First-principles data

r2SCAN+rVV10 run on Ba₅Ti₄GeB₁₀O₃₀ (R3̄c, no. 167) finished: mean atomic volume = 11.8 Å3/atom
r2SCAN run on TlYNbO2 (I4/mmm) finished: mean atomic volume = 17.3 Å3/atom
r2SCAN run on RuB₂ (ruthenium diboride) (Pmmn, no. 59) finished: mean atomic volume = 9.0 Å3/atom [experiment: volume = 8.97 Å³/atom (diffraction)]
optB86b-vdW run on As₂TeSeS (P2₁/c, no. 14) finished: mean atomic volume = 26.2 Å3/atom
HSE06 run on AuCuAgNaS₂ (I4̄m2, no. 119) finished: mean atomic volume = 20.1 Å3/atom
r2SCAN run on Zn3InAlN4 (Pbca) finished: mean atomic volume = 12.1 Å3/atom
r2SCAN run on SiAs₂Se₅ (P2₁/c, no. 14) finished: mean atomic volume = 28.6 Å3/atom
r2SCAN run on Pb₃NiPr₅ (P6₃/mcm, no. 193) finished: mean atomic volume = 30.7 Å3/atom